When Lu₂O₂Te in I4/mmm, tetragonal is calculated with r²SCAN (remark: without LO-TO splitting), the highest phonon wavenumber at q = 0 (without LO–TO splitting) is 548 cm⁻¹.
When NaAlSiO4 in P1 is calculated with r²SCAN+rVV10 (remark: without LO-TO splitting), the highest phonon wavenumber at q = 0 (without LO–TO splitting) is 1107 cm⁻¹.
When alpha-P₃N₅ in C2/c, monoclinic is calculated with HSE (remark: without LO-TO splitting), the highest phonon wavenumber at q = 0 (without LO–TO splitting) is 1423 cm⁻¹.
We ran r²SCAN on B2 CsF (remark: without LO-TO splitting) and found that its highest phonon wavenumber at q = 0 (without LO–TO splitting) is 90 cm⁻¹. When CsF (Fm-3m) is measured, the highest zone-centre phonon is 127 cm⁻¹ (film, far-infrared transmission).
We ran r²SCAN on W₂TbNaO₈ in P1, triclinic (remark: without LO-TO splitting) and found that its highest phonon wavenumber at q = 0 (without LO–TO splitting) is 920 cm⁻¹.
We ran r²SCAN+rVV10 on Na2AlBS4 in C2 (remark: without LO-TO splitting) and found that its highest phonon wavenumber at q = 0 (without LO–TO splitting) is 626 cm⁻¹.
When NaSn₄P₃O₁₂ in R3c, rhombohedral is calculated with r²SCAN+rVV10 (remark: without LO-TO splitting), the highest phonon wavenumber at q = 0 (without LO–TO splitting) is 1074 cm⁻¹.
When V₂ZrO₇ in R-3m, rhombohedral is calculated with r²SCAN (remark: without LO-TO splitting), the highest phonon wavenumber at q = 0 (without LO–TO splitting) is 1025 cm⁻¹. As measured, V2ZrO7 (Pa-3) has a highest zone-centre phonon of 1023 cm⁻¹ (powder, 295 K, Raman).
When KLaTe2 in R-3m is calculated with r²SCAN (remark: without LO-TO splitting), the highest phonon wavenumber at q = 0 (without LO–TO splitting) is 147 cm⁻¹.
We ran r²SCAN on ScTlO₂ in Pmmn, orthorhombic (remark: without LO-TO splitting) and found that its highest phonon wavenumber at q = 0 (without LO–TO splitting) is 567 cm⁻¹.
When monoclinic Ga₂Se₃ is calculated with r²SCAN (remark: without LO-TO splitting), the highest phonon wavenumber at q = 0 (without LO–TO splitting) is 284 cm⁻¹.
When WBi₂O₆ in Aea2, orthorhombic is calculated with r²SCAN (remark: without LO-TO splitting), the highest phonon wavenumber at q = 0 (without LO–TO splitting) is 990 cm⁻¹. In experiments on WBi2O6 (orthorhombic Aurivillius, Pca21), the highest zone-centre phonon is 816 cm⁻¹ (powder, 300 K, Raman).
When TlCl in Pm-3m, cubic is calculated with r²SCAN (remark: without LO-TO splitting), the highest phonon wavenumber at q = 0 (without LO–TO splitting) is 46 cm⁻¹. In the lab, it shows a zone-centre TO phonon of 63 cm⁻¹ (infrared reflectivity oscillator fit).
We ran r²SCAN+rVV10 on CuBi₂KS₄ in C2/m, monoclinic (remark: without LO-TO splitting) and found that its highest phonon wavenumber at q = 0 (without LO–TO splitting) is 370 cm⁻¹.
We ran r²SCAN+rVV10 on AlF₃ in I4₁32, cubic (remark: without LO-TO splitting) and found that its highest phonon wavenumber at q = 0 (without LO–TO splitting) is 679 cm⁻¹.
We ran r²SCAN on W₂TaKO₉ in Cm, monoclinic (remark: without LO-TO splitting) and found that its highest phonon wavenumber at q = 0 (without LO–TO splitting) is 983 cm⁻¹.